Calculations on YCrSi (P4/nmm) with optB88-vdW (remark: not the ground state; doubtful) yield a V/N of 18.0 Å³/atom.
With TM, we obtain for MgCd4S2Se3 (Imm2) a calculated E_gap of 1.18 eV.
With HISS, we obtain for Cs2ThBrCl4I (I4mm) (remark: doubtful: it includes the strain energy of another functional's geometry) a ΔH_mix relative to Cs2ThBr5I (I4mm) and Cs2ThCl5I (I4mm) of -0.974 meV per atom.
Calculations on B2NP (I-42d) (+1% uniaxial strain along [100]) with HSE06 yield a calculated E_gap of 3.25 eV.
With r²SCAN, we obtain for CsCuS (Cmcm) (uniaxially strained by -1.2% along [010]) a V/N of 33.7 Å³/atom.
Calculations on CaPbCdO2Cl2 (Cm) with PBEsol (remark: without LO-TO splitting) yield a highest optical phonon frequency at Γ of 513 cm⁻¹.
With PBEsol, we obtain for Ti3VRh2Pt2 (Fmmm) (remark: not the ground state; doubtful) a V/N of 14.4 Å³/atom.
With N12, we obtain for MgRh5 (P-62m) (+2% equibiaxial strain in (0001)) a V/N of 14.4 Å³/atom.
With HLE17, we obtain for Mg2Hg2ZnS5 (R3m) a hole effective mass m_h* harmonically averaged over directions of 0.575 m₀.
Calculations on Nb6ReAl (Pm-3) with PBEsol yield a lowest q = 0 optical phonon frequency ν_opt (minus sign if imaginary) of 120.9 cm⁻¹, a dimensionless electron–phonon coupling λ_el-ph of 0.485 and an electronic mean free path at room temperature of 4.442 nm.
With r²SCAN, we obtain for Rb2ThCl4IBr (Cm) (on the lattice of Cs2ThCl4IBr) (remark: without LO-TO splitting) a highest optical phonon frequency at Γ of 282 cm⁻¹.
Calculations on NbRhSi (F-43m) with WC yield a V/N of 16.8 Å³/atom. When NbRhSi (Pnma) is measured, the volume is 14.48 Å³/atom (diffraction).